## Hf2ZrS2Se4, neutral Hf-site vacancy in a sheet, periodic cell with 27 atoms
HSE06 hybrid DFT results
remark: doubtful: the cell, or its vacuum, may be too small for this result
conduction band minimum below the vacuum level: 6.10 eV

## ordered Ga0.75Al0.25As (space group #25), neutral As-on-Al antisite, periodic cell with 32 atoms
DFT (PBEsol) results
mean radial shift ⟨Δr⟩ of the defect's first neighbours (negative if inward): 0.127 Å
maximum host-atom displacement: 0.138 Å

## TaPtSe3Te (space group #8), atomically thin sheet, 3 ML
rVV10 results
remark: doubtful
workfunction: 4.53 eV

## RbHgSbSe3 (space group P21/c), In substituting for Hg, 1 in 4
r2SCAN meta-GGA results
remark: doubtful: the k-mesh, or the interpolation on it, may be too coarse
calculated maximum gap around the Fermi energy: 0.843 eV
experiment: undoped RbHgSbSe3 (P21/c): optical gap 1.7 eV (roughly, at an unstated temperature, by diffuse reflectance)

## NbMoRuC (space group #187), (11-20) slab, 4.5 Å thick
PET-MAD-S 1.6 (machine-learned potential) results
surface energy: 2.77 J/m2

## Nb2CoNi3 (space group #194), Fe atom occupying a Co lattice site, 1 of 6 replaced
optPBE-vdW results
electronic density of states near the Fermi level (within about 0.4 eV): 1.448 states/eV per atom
spin polarization near the Fermi level: -0.53 %
max. atomic spin moment m_s: 1.992 Bohr magnetons

## Mg2Co3O8 (space group #12)
DFT (PBEsol) results
electronic density of states near the Fermi level (within about 0.4 eV): 0.578 states/eV per atom
spin polarization near the Fermi level: -65.84 %
max. atomic spin moment m_s: 0.728 Bohr magnetons

## ZrS2 (space group #186), Sb atom occupying a Zr lattice site, 1 of 8 replaced
DFT (PBEsol) results
remark: doubtful: the moment doesn't fit the electron count, so bands are partly filled on this k-mesh
calculated maximum gap around the Fermi energy: 0.423 eV
calculated gap between the highest occupied and lowest unoccupied levels: 0.000 eV
experiment: undoped ZrS2 (phase not stated): band gap 1.68 eV (indirect)

## BaNiCu2 (space group #160)
SevenNet-0 (machine-learned potential) results
C44: 9.82 GPa
Poisson's ratio (Hill): 0.303

## HfPt2S6 (space group #148), Y atom occupying a Hf lattice site, 1 of 4 replaced
rVV10 results
calculated maximum gap around the Fermi energy: 1.010 eV
calculated gap between the highest occupied and lowest unoccupied levels: 0.000 eV

## CsSnSb (space group #12), (110) slab, 8.4 Å thick
HISS results
remark: doubtful: it includes the strain energy of another functional's geometry
surface energy: 0.26 J/m2

## Al5N4P (space group #119), neutral P-on-N antisite (site 1 of 2), vs. pure elements, 50 atoms/cell
r2SCAN meta-GGA results
defect formation energy: 2.58 eV

## SrCa3Al4O10 (space group P1)
TPSSh results
calculated VBM–CBM gap: 4.60 eV

## Ti2TaNbC4 (space group P4mm), (110) surface, 11.0 Å film
GAM results
electronic density of states near the Fermi level (within about 0.2 eV): 0.310 states/eV per atom

## TaRu2Ge, (100) film, about 8 Å thick (on the ordered crystal's own axes), with Cu for the outermost Ru
DFT (PBEsol) results
mean nearest-neighbour distance: 2.583 Å
height difference Δz between the highest and lowest atoms: 6.143 Å
first-neighbor distance from a substitutional site to the film's host atoms: 2.617 Å

## Ti9Ta2Pd16 (space group #8), pair in the close arrangement
HSE06 hybrid DFT results
remark: doubtful: it includes the strain energy of another functional's geometry
binding energy E_b of the defect pair (negative for attraction): -0.553 eV

## Ag4Zn (space group C2/m), (100) surface, 9.5 Å film
r2SCAN meta-GGA results
electronic density of states near the Fermi level (within about 0.2 eV): 0.283 states/eV per atom

## TiV3B4 (space group #8)
MACE-MPA-0 (machine-learned potential) results
isotropic shear modulus μ (Hill approximation): 191.3 GPa
Hill-averaged Young's modulus: 469.0 GPa
maximum phonon frequency at Γ (simulation cell): 702.7 cm^-1
mixing enthalpy with respect to Cmcm VB and Cmcm TiB: -18.91 meV atom⁻¹
Poisson's ratio (Hill): 0.226
longitudinal wave velocity of the polycrystalline aggregate: 10.06 km/s

## Mg12PtIn3 (space group #123), neutral In self-interstitial, vs. pure elements, 32 atoms/cell
r2SCAN+D3(BJ)+SOC results
remark: doubtful: it includes the strain energy of another functional's geometry
defect formation energy: 1.02 eV

## Ga4Al3As7 (space group #44), neutral Ga-site vacancy (site 2 of 4), periodic cell with 28 atoms
DFT-LDA results
calculated maximum gap around the Fermi energy: 0.629 eV
calculated gap between the highest occupied and lowest unoccupied levels: 0.000 eV

## Ni2AgIn2 (space group #156)
PET-OMat-S (machine-learned potential) results
V/N: 17.5 Å³ per atom

## Ga2Ge2O7 (space group #12), (010) slab, 12.8 Å thick
HSE06 hybrid DFT results
calculated minimum direct band gap: 4.597 eV

## ThAu2Si2 (space group #139), (100) slab, 6.5 Å thick
r2SCAN meta-GGA results
workfunction: 4.41 eV

## Al7P5As2 (space group #8), neutral Al-site vacancy (site 1 of 7), periodic cell with 42 atoms
TM results
calculated maximum gap around the Fermi energy: 0.897 eV
calculated gap between the highest occupied and lowest unoccupied levels: 0.101 eV

## ScZrNi4Al2 (space group #187)
MS2 results
remark: doubtful: it includes the strain energy of another functional's geometry
ΔE_f: -0.58 eV per atom

## Mg4Ga2BiSbN8 (space group #6)
r2SCAN meta-GGA results
average distance from Sb to its 4 nearest neighbors: 2.012 Å
average distance from Bi to its 4 nearest neighbors: 2.131 Å

## InSiTe3 (space group #162), W atom occupying a Te lattice site, 1 of 18 replaced
r2SCAN+rVV10 results
remark: doubtful: the moment doesn't fit the electron count, so bands are partly filled on this k-mesh
net spin magnetisation per cell: 0.997 Bohr magnetons
max. atomic spin moment m_s: 0.851 Bohr magnetons

## Co8Al (space group #139), (101) slab, 9.4 Å thick
BLYP results
electronic density of states near the Fermi level (within about 0.2 eV): 1.094 states/eV per atom
spin polarization near the Fermi level: -62.53 %
max. atomic spin moment m_s: 1.764 Bohr magnetons

## TiAuAl (space group #107), (110) slab, 4.1 Å thick
AM05 results
electronic density of states near the Fermi level (within about 0.2 eV): 1.483 states/eV per atom

## InSbO3 (space group #148), atomically thin sheet, 1 layer thick
HSE06+D3(BJ) results
remark: doubtful: it includes the strain energy of another functional's geometry
ΔE_f: -1.41 eV per atom

## Ca3Ga2Ge4 (space group C2/m), (010) surface, 4.1 Å film
DFT (PBEsol) results
conduction band minimum below the vacuum level: 3.79 eV

## CdSiN2 (space group #33), C atom occupying a N lattice site (site 2 of 2), 1 of 16 replaced
DFT (PBEsol) results
net spin magnetisation per cell: 0.975 Bohr magnetons
max. atomic spin moment m_s: 0.293 Bohr magnetons